First-principles data

[HSEsol] Cs2LaBr5 (Pnma, orthorhombic): V/N = 37.8 Å3/atom
[r2SCAN meta-GGA] GdCu2I5 (C2): V/N = 35.6 Å3/atom
[r2SCAN meta-GGA] LaAuSi (P213, cubic): V/N = 23.7 Å3/atom
[r2SCAN meta-GGA] Y2CdO4 (Fd-3m, cubic): V/N = 15.4 Å3/atom
[r²SCAN+rVV10] beta-boron oxide: V/N = 7.4 Å3/atom; vs expt.: B2O3 (P3121): volume 9.05 Å³/atom (diffraction)
[r²SCAN+rVV10] CsHgInF6 (Pmmm, orthorhombic): V/N = 20.8 Å3/atom
[r2SCAN meta-GGA] Lu2SeF4 (P4/mbm, tetragonal): V/N = 17.6 Å3/atom
[r2SCAN meta-GGA] YNiGa4 (Cmcm, orthorhombic): V/N = 16.8 Å3/atom